DFT results

We ran GW (G0W0 from LDA) on GaAlN2 in P3m1, trigonal (-2.4% (0001) biaxial strain) and found that its calculated bandgap energy is 4.27 eV.
Experiment gives unstrained ZrTiO4 (alloy, Pbcn) a band gap of 3.65 eV (diffuse reflectance at room temperature). When zirconium titanate (ZrTiO4) in Cmmm, orthorhombic (-1% (001) biaxial strain) is calculated with DFT-PBEsol, the calculated bandgap energy is 2.09 eV.
We ran DFT-HSE06 on ErBi2O4Cl in P4/mmm, tetragonal and found that its calculated bandgap energy is 2.43 eV.
When unstrained KSrCO3F (P-6m2) is measured, the optical gap is 6.36 eV (single crystal, UV transmission cut-off wavelength). When KSrCO3F in P-6m2, hexagonal (uniaxial strain ∥ [0001]: +3%) is calculated with HSE06@PBE, the calculated bandgap energy is 5.89 eV.
When AuCoSn2 in P3m1 (+1% biaxial strain in the (0001) plane) is calculated with DFT-r2SCAN, the calculated bandgap energy is 0.00 eV.
We ran GFN1-xTB (tight binding) on CSi3 in P3m1, trigonal (+0.5% (0001) biaxial strain) and found that its calculated bandgap energy is 0.00 eV.
When unstrained SiC (phase not stated) is measured, the band gap is 2.3 eV (298 K, one of two polymorphs). We ran DFT-r2SCAN on carborundum (SiC) in P3m1, trigonal (+3% (10-10) biaxial strain, out-of-plane dimension fixed) and found that its calculated bandgap energy is 1.85 eV.
When GaScN2 in P3m1, trigonal (cell parameters taken from GaAlN2) is calculated with PBEsol+SOC, the calculated bandgap energy is 2.97 eV.
When TiPtSi in Pnma, orthorhombic (-1% (010) biaxial strain) is calculated with DFT-PBE, the calculated bandgap energy is 0.00 eV.
We ran DFT-PBE on YGa3N4 in Pm-3m, cubic (cell parameters taken from YSc3N4) and found that its calculated bandgap energy is 0.00 eV.
When KLaSn2O6 in P4/mmm (+1.5% uniaxial strain along [001]) is calculated with HSE06@PBE, the calculated bandgap energy is 3.05 eV.
We ran DFT-PBEsol on CdZn3S3Se in P3m1 and found that its calculated bandgap energy is 1.39 eV.
When barium fluorogermanate (BaGeF6) in R-3m, rhombohedral (+2.4% (0001) biaxial strain, out-of-plane dimension fixed) is calculated with DFT-PBE, the calculated bandgap energy is 5.46 eV.
We ran GW (G0W0 from PBEsol) on Mg2ZnO3 in Immm (+2% biaxial strain in the (010) plane) and found that its calculated bandgap energy is 4.39 eV.
We ran rev-vdW-DF2 on Mo4SeTe7 in P3m1, trigonal (uniaxial strain ∥ [1-100]: -1%) and found that its calculated bandgap energy is 0.43 eV.
Measurements on Mo2S3Se (alloy, P63/mmc) find an optical gap of 1.79 eV (1 layer, photoluminescence). When Mo2S3Se in P3m1 is calculated with DFT-PBE, the calculated bandgap energy is 0.70 eV.
When AlAg in C2/m, monoclinic (+0.5% (100) biaxial strain) is calculated with PBE+D4, the calculated bandgap energy is 0.00 eV.
We ran DFT-PBE on Ta3NbO10 in Pm, monoclinic and found that its calculated bandgap energy is 1.98 eV.
We ran MS2 on Fe2Co3Ni3 in P4mm and found that its calculated bandgap energy is 0.00 eV.
Experiment gives PbHfO3 (perovskite, Pbam) a band gap of 3.4 eV (optical measurement). We ran DFT-r2SCAN on cubic PbHfO3 in Pm-3m and found that its calculated bandgap energy is 2.95 eV.
We ran DFT-r2SCAN on MnZnS2 in Cm, monoclinic (-2% (010) biaxial strain) and found that its calculated bandgap energy is 1.85 eV.
When O1-nickel(IV) oxide in P-3m1, trigonal (+0.5% (0001) biaxial strain) is calculated with GW (G0W0 from PBE), the calculated bandgap energy is 1.48 eV.
We ran DFT (LDA) on AlBN2 in P3m1, trigonal (-3.6% (0001) biaxial strain) and found that its calculated bandgap energy is 3.43 eV.
In the lab, Nb3Au (Pm-3n) shows a band gap of 0 eV (a metal, no gap). We ran DFT-PBE on A15 Nb3Au and found that its calculated bandgap energy is 0.00 eV.
We ran HSE06@PBE on MgHg2ZnS4 in P3m1, trigonal and found that its calculated bandgap energy is 1.20 eV.
We ran AM05 on MnFeNi6 in P4/mmm and found that its calculated bandgap energy is 0.00 eV.
We ran HSE06@PBE on InGaAlAs3 in Imm2, orthorhombic (uniaxial strain ∥ [010]: -1%) and found that its calculated bandgap energy is 0.94 eV.
When Hf4CoIr3Sb4 in P-43m (+1.5% uniaxial strain along [111]) is calculated with mBJ, the calculated bandgap energy is 1.19 eV.
We ran DFT-PBEsol on YAlSe3 in R32, rhombohedral and found that its calculated bandgap energy is 1.03 eV.
When hafnium zirconate (HfZrO4) in Cmmm, orthorhombic is calculated with GW (G0W0 from PBE), the calculated bandgap energy is 5.25 eV.
Measurements on MgZn2O3 (alloy, P63mc) find a band gap of 3.99 eV (film, optical transmission). We ran HSE06@PBE on MgZn2O3 in P63mc (at 3 GPa) and found that its calculated bandgap energy is 3.26 eV.
We ran HSE06@PBE on InGaPAs in Cm, monoclinic (-2.25% (001) biaxial strain, out-of-plane dimension fixed) and found that its calculated bandgap energy is 1.03 eV.